DD-r²SCANH run on ilmenite-type ZnSnO3, +3% biaxial strain in the (0001) plane, other dimensions held finished: calculated energy band gap = 3.79 eV [experiment: unstrained ZnSnO3 (R-3): optical gap 3.7 eV (at an unstated temperature, by optical absorption)]